Calculations on a sheet of Ge9S9AsSe8 (close pair) with r2SCAN yield a cell parameter a of 20.95 Å, a lattice constant b of 21.89 Å, a thickness d from the bottommost to the topmost atom of 3.347 Å and a shortest As···As pair distance d_min of 2.500 Å.

With r2SCAN, we obtain for Al2 C2 Hf1 Zr3 [No. 156] a cell parameter a of 3.304 Å and a unit-cell parameter c of 14.54 Å.

With HSEsol, we obtain for the V_Co× defect in C1 Co1 Zr1 [No. 189] (27-atom cell) a density of states within about 0.4 eV of the Fermi energy of 0.172 states/eV per atom, a DOS spin polarization near EF of 20.24 %, a total magnetic moment per cell of 10.01 Bohr magnetons and a maximum local spin moment of 1.586 Bohr magnetons.

Calculations on the Cu_Nb× defect in Cu4 Nb1 Pd1 [No. 216] (24-atom cell) with OFR2 yield a density of states within about 0.4 eV of the Fermi energy of 0.499 states/eV per atom.

Calculations on a neutral N vacancy in ScNiNO [Pmmm] (32-atom cell) with vdW-DF2 yield a density of states within about 0.4 eV of the Fermi energy of 0.310 states/eV per atom, a total magnetic moment per cell of 0.002 Bohr magnetons and a maximum local spin moment of 1.063 Bohr magnetons.

Calculations on In2 Pd1 Pt2 Sn1 Y3(010) [No. 38] (6.6 Å film) with PET-OMat-S (machine-learned potential) yield an E_surf of 1.25 J/m².

Calculations on Pd1 Ta6 V2 [No. 71] with HSE06 yield a computed bandgap of 0.00 eV.

Calculations on Fe4Pd4Ni [I4/mmm] with r2SCAN yield a volume per atom of 13.4 Å^3/atom.

Calculations on a vanadium dopant on a Nb site in L10 NbIr (1 in 16) with PBEsol yield a substitution energy of 0.13 eV.

Calculations on Hg1 Se1 Te4 Zn4 [No. 1] with HSE06 (remark: doubtful: it includes the strain energy of another functional's geometry) yield a Zn₅SeTe₄–Hg₅SeTe₄ mixing energy (I4̄ endmembers as reference) of 4.117 meV/atom.

With LDA, we obtain for the Ge_As defect in a sheet of As1 P1 (12.5% Ge) an electron affinity (EA) of 5.03 eV.

Calculations on the Nb_Al× defect in aluminum orthoniobate (AlNbO₄) [No. 13] (48-atom cell, from the pure elements) with HSE06 (remark: doubtful: it includes the strain energy of another functional's geometry) yield an E_form of 2.79 eV.

Calculations on the Au_Cr defect (site 2 of 2) in Cr2 Mo1 O6 V1 [No. 146] (1 in 8) with PBEsol yield a density of states within about 0.4 eV of the Fermi energy of 0.362 states/eV per atom, a DOS spin polarization near EF of -75.14 %, a total magnetic moment per cell of 3 Bohr magnetons and a maximum local spin moment of 2.069 Bohr magnetons.

With rev-vdW-DF2, we obtain for Br1 H4 Sb1 [No. 129] a polycrystalline shear modulus in the Voigt-Reuss-Hill approximation of 9.95 GPa, a Young's modulus E in the Hill approximation of 25.51 GPa, an elastic stiffness constant C11 of 31.99 GPa, an elastic stiffness constant C12 of 8.50 GPa, an elastic stiffness constant C13 of 16.02 GPa and an elastic stiffness constant C33 of 31.20 GPa.

Calculations on the Oᵢ× defect in Au1 K1 Mg1 Se2 [No. 13] (30-atom cell) with PBEsol (remark: doubtful: it relaxed to a cell whose proportions differ from the given one's by over 8%) yield a computed widest band gap in the vicinity of the Fermi level of 1.862 eV and a computed occupied-unoccupied gap of 1.862 eV.

With HSE06, we obtain for Al1 Rh8(110) [No. 139] (22.7 Å film) an E_vac − EF of 4.93 eV.

With PBEsol, we obtain for the (010) surface of Nb3WMo6 [P21/m] (9.0 Å film) a density of states within about 0.2 eV of the Fermi energy of 0.803 states/eV per atom.

Calculations on Fe2 Ge1 Mn4 Si1 [No. 115] with r2SCAN yield a density of states within about 0.4 eV of the Fermi energy of 0.666 states/eV per atom, a DOS spin polarization near EF of -3.93 % and a maximum local spin moment of 3.283 Bohr magnetons.

Calculations on In2 N2 Sr1 [No. 194] with PET-MAD-S 1.6+D3(BJ) (machine-learned potential) yield a formation energy of -0.52 eV atom⁻¹.

Calculations on the (101) surface of La5Zn4Al [P4/mmm] (10.9 Å film) with r²SCAN+SOC yield an E_vac − EF of 3.11 eV.

With HSE06, we obtain for hafnium monoboride (HfB) [No. 63] (remark: doubtful: it includes the strain energy of another functional's geometry) a formation energy of -0.77 eV atom⁻¹. In the lab, HfB (phase not stated) shows a formation enthalpy of -47 kcal/mol, or -1.02 eV/atom (298 K).

Calculations on the v_O× defect (site 1 of 3) in K1 O8 S2 V1 [No. 12] (36-atom cell, from the pure elements) with r2SCAN yield an E_form of 3.02 eV.

With rev-vdW-DF2, we obtain for the Ta_W defect in Mo1 Re1 S8 W2 [No. 44] (1 in 4) (remark: doubtful: it includes the strain energy of another functional's geometry) a substitution energy of -1.13 eV.

Calculations on nickelous oxide (NiO) [No. 166] with DD-RSH-CAM yield a computed widest band gap in the vicinity of the Fermi level of 4.719 eV, a computed occupied-unoccupied gap of 4.719 eV and a maximum local spin moment of 1.802 Bohr magnetons. When it is measured, the band gap is 4.0 eV (powder, O K-edge x-ray emission and absorption) and the ordered moment is 2 μB (rhombohedral, for Ni, neutron diffraction).